Simulation summary

Crystal, Space group, Functional, Result, expt.
Ca2InCr3O8, R-3m, r2SCAN+U, density 4.60 g/cm³; energy above competing phases 74 meV/atom, -
EuH2, Pnma, HSE06, band gap by HSE06 1.74 eV, band gap 1.85 eV (optical absorption)
monoclinic Ag2ZnO2, C2/c, r2SCAN, formation energy -0.65 eV/atom, -
Hf4TaCuAu4, P4/n, PBE, density 15.45 g/cm³; cohesive energy 5.35 eV/atom; states at Fermi level 0.45 per eV per atom, -